Crystal & Space group & System & Functional & Remark & Result & experiment \\
\hline
LuFeSi & P-62m & - & hybrid DFT (HSE06) & doubtful: the cell isn't fully relaxed & net moment 0.96 μB/atom & - \\
Y$_6$AsP$_4$Bi & C2/m & [001] axis strained uniaxially by +1.6% & hybrid DFT (HSE06) & - & calculated band gap 0.00 eV & - \\
LiTiIrSn & F-43m & fixed LiHfIrSn cell & DFT (PBEsol) & - & elastic constant C44 76.42 GPa; Poisson's ratio (Hill average) 0.280; longitudinal speed of sound in a polycrystal 4.521 km/s; transverse speed of sound in a polycrystal 2.498 km/s; elastic Debye temperature 327.1 K & - \\
C$_{14}$H$_8$S$_6$ & P2$_1$/c & external pressure of 2 GPa & r2SCAN+D3(BJ) & - & mean electron mass 1.84 m_e & - \\
MnNi$_2$In$_3$ & P4/mmm & external pressure of 6 GPa & DFT (r2SCAN) & - & net moment 0.00 μB/atom & - \\
Ni3Sn-type Ni$_3$In & - & [0001] axis strained uniaxially by -1.6% & hybrid DFT (HSE06) & - & calculated band gap 0.00 eV & unstrained Ni3In (P63/mmc): band gap = 0 eV (a metal, no gap) \\
ordered Ta$_{0.75}$Nb$_{0.25}$N & Imm2 & under biaxial strain of +0.5% in the (010) plane & DFT (PBEsol) & - & volume 10.7 Å³/atom & - \\
FeCo2PtN & P4/mmm & - & DFT (PBEsol) & - & elastic constant C13 156.7 GPa; elastic constant C33 432.9 GPa; elastic constant C44 102.9 GPa; largest spin moment on one atom 2.577 μB; magnetocrystalline anisotropy (positive for an easy axis) -0.055 meV/atom; magnetocrystalline anisotropy per volume (positive for an easy axis) -0.825 MJ/m³ & - \\